* BiCuOTe(100) slab (#129), 8.0 Å film: PBEsol electron affinity (EA) 3.73 eV
* β-gallia(100) slab (#12), 12.1 Å film: PBE0@PBE electron affinity (EA) 4.37 eV [measured: electron affinity = 4 eV (single crystal, (100) face, photoemission spectroscopy)]
* strontium nitride fluoride (Sr2NF), (11-20) slab, about 8 Å thick ({110} on the underlying cubic axes): PBE+D3(BJ) electron affinity (EA) 1.61 eV
* Nb2SeS3Br4 (#8), atomically thin sheet, 2 layers: r2SCAN+D3(BJ) electron affinity (EA) 4.22 eV
* Ruddlesden-Popper barium orthoplumbate(001) slab, 13.4 Å film: HSE06@PBE electron affinity (EA) 2.61 eV
* AlInN2(11-20) slab (#160), 9.9 Å film: r2SCAN electron affinity (EA) 4.08 eV
* Cd5S3Se2(010) slab (#8), 8.5 Å film: vdW-DF-cx electron affinity (EA) 4.18 eV
* Sn3Se2Te(11-20) slab (#164), 8.7 Å film: r2SCAN electron affinity (EA) 3.77 eV
* Bi2SnMg(11-20) slab (#160), 9.7 Å film: PBE electron affinity (EA) 4.28 eV
* Sn2GeSe6 (#12), atomically thin sheet, 1 layer: r2SCAN+D3(BJ) electron affinity (EA) 5.46 eV
* wurtzite cuprous chloride(10-10) slab, 9.7 Å film: PBEsol electron affinity (EA) 4.21 eV
* ScInF6 (R-3), (10-10) surface, 4.9 Å film: PBE (remark: doubtful: the cells may differ in a second way, such as a distortion that only some of them made, so their differences needn't come from the stated change) electron affinity (EA) 4.98 eV